Q: What does PET-MAD-S 1.6 (machine-learned potential) give for monoclinic Ga2In3N6Sc [C2, No. 5]?
A: The atomic volume is 11.3 Å3/atom.

Q: What does PBE give for thortveitite-type Cd2O7V2?
A: The average electron effective mass is 1.47 m_0.

Q: What does revPBE give for cubic BaFeO3 [Pm-3m] (spins ferromagnetic)?
A: The net spin moment is 0.72 μB/atom.
Measurements on BaFeO3 (cubic perovskite, Pm-3m) find a saturation moment per atom of 0.7 μB (powder, in a saturating field, magnetisation).

Task: estimate the PET-OMat-S (machine-learned potential) result for ZrSiC2 [R3m] (+4.5% biaxial strain in the (0001) plane, other dimensions held).
Answer: lowest q = 0 optical phonon frequency ν_opt (minus sign if imaginary) 153.8 cm⁻¹